Simulation summary

tetragonal calcium dicarbide (space group I4/mmm, tetragonal) by PBEsol (remark: without LO-TO splitting) → ω_max(Γ) 1865 cm^-1; vs measured: highest zone-centre phonon 1858 cm⁻¹ (Raman)
tetragonal BaZnAsF (space group P4/nmm, tetragonal), keeping the BaZnPF lattice by PBE → m_h* (harmonic average over directions) 0.388 m₀
2H-BaMnO3 (space group P63/mmc) by PBEsol (remark: not the ground state) → maximum local spin moment 2.686 Bohr magnetons; vs measured: ordered moment 1.31 μB (for Mn, 1.7 K, neutron powder diffraction)
orthorhombic ordered Hf₀.₅Zr₀.₅O₂ (space group Cmmm, orthorhombic) by LDA (remark: without LO-TO splitting) → ω_max(Γ) 802 cm^-1